DFT results

DFT-PBE run on GaAl2PAs2 (I-4m2), (100) surface, 8.0 Å film finished: calculated band gap Eg = 1.13 eV
DFT (LDA) run on monoclinic Sn2Ge2TeSe3 (Pm, No. 6) finished: calculated band gap Eg = 0.20 eV
DFT-PBEsol run on Sc2InN3 (P21/m), (100) surface, 16.6 Å film finished: calculated band gap Eg = 0.00 eV
HSE06@PBE run on hexagonal gallium monoselenide (P-6m2, No. 187), nanosheet, 3 layers finished: calculated band gap Eg = 1.92 eV; vs experiment: GaSe (monolayer, P-6m2): band gap = 3.5 eV (monolayer, film, scanning tunnelling spectroscopy)
HSE06@PBE run on orthorhombic HfSnS4(110) surface (Imma, No. 74), 10.2 Å film finished: calculated band gap Eg = 1.98 eV
PBE0@PBE run on Rh2O3(II)-type diindium trioxide(010) surface, 11.0 Å film finished: calculated band gap Eg = 2.33 eV; vs experiment: bulk In2O3 (Ia-3): band gap = 2.7 eV
HSE06@PBE run on rhombohedral Li2TaNbO6 (R3, No. 146) finished: calculated band gap Eg = 5.44 eV
RPBE run on VPtNi (Imm2), (010) surface, 7.3 Å film finished: calculated band gap Eg = 0.00 eV
DFT-PBE run on orthorhombic HfVSi2Ge2 (F222, No. 22) finished: calculated band gap Eg = 0.00 eV
revTPSS run on tetragonal LiSrN (P42/mmc, No. 131) finished: calculated band gap Eg = 0.23 eV
PBE0@PBE run on trigonal GaAlN2(11-20) surface (P3m1, No. 156), 7.9 Å film finished: calculated band gap Eg = 4.14 eV
hybrid DFT (HSE06) run on tetragonal Cd4TeSe2S (P-42m, No. 111) finished: calculated band gap Eg = 1.50 eV
HSE03 run on Rb3Bi, (0001)-oriented slab, about 12 Å thick, with K for the outermost Rb finished: calculated band gap Eg = 0.36 eV
PBE+D3(BJ) run on tetragonal Ga2AlAs2Sb (I-4m2, No. 119) (remark: doubtful: the gap is so narrow that the bands may be crossed or inverted) finished: calculated band gap Eg = 0.13 eV
SCAN run on orthorhombic Ga3Al2As5(100) surface (Imm2, No. 44), 8.1 Å film finished: calculated band gap Eg = 1.38 eV; vs experiment: Al0.40Ga0.60As (alloy, F-43m): band gap = 1.92 eV (film, 296 K, band-edge photoluminescence peak energy, composition by AES)
hybrid DFT (HSE06) run on In3Ga2P5 (I-4m2) finished: calculated band gap Eg = 1.49 eV
DFT (LDA) run on orthorhombic Sn2Pb2SSe2Te (Pmmm, No. 47) finished: calculated band gap Eg = 0.00 eV
DFT (LDA) run on SnSSe (Cm) finished: calculated band gap Eg = 0.61 eV; vs experiment: SnSSe (alloy, P-3m1): band gap = 1.59 eV (nanostructure, diffuse reflectance)
DFT (r2SCAN) run on HfIr3, (111)-oriented slab, about 9 Å thick, with Zr for the outermost Hf finished: calculated band gap Eg = 0.00 eV
DFT-PBEsol run on rock-salt TlBr (Fm-3m), (110) surface, 13.9 Å film finished: calculated band gap Eg = 2.33 eV; vs experiment: bulk TlBr (cubic, Pm-3m): band gap = 2.68 eV (298 K)
hybrid DFT (HSE06) run on rutile titanium(IV) oxide (P42/mnm, No. 136) finished: calculated band gap Eg = 3.26 eV; vs experiment: band gap = 3.0 eV (rutile, bulk)
DFT (r2SCAN) run on Sn2Ge2HfSi3O16 (Pmm2) finished: calculated band gap Eg = 2.97 eV
HSE06@PBE run on β-Ga2O3 (C2/m), (100) surface, 17.9 Å film finished: calculated band gap Eg = 3.96 eV; vs experiment: bulk Ga2O3 (β, C2/m): optical gap = 4.7 eV (single crystal, (100) face, UV transmission)
optB88-vdW run on triclinic Ag2CdHgAs2S6 (P1, No. 1) finished: calculated band gap Eg = 1.12 eV